Simulation summary

1. NaLa2Cu3P3 (space group P63/mmc): DFT-r2SCAN largest atom-resolved magnetic moment 0.10 Bohr magnetons, μ_0M 0.05 T, Fermi-level spin polarization magnitude 15 %
2. AcSn2Br7 (space group Pmn2_1): r²SCAN+rVV10 formation energy from the elements -1.4 eV per atom
3. CoF3 (space group C2/c): r²SCANh V/N 12 Å³/atom; vs observed: CoF3 (R-3c): volume 12.09 Å³/atom (diffraction)
4. CsMnHP3O10 (space group C2): DFT-r2SCAN theoretical density 3.14 g/cm^3, E_hull (compound itself excluded from the hull) -32 meV/atom, atomization energy per atom 5.06 eV per atom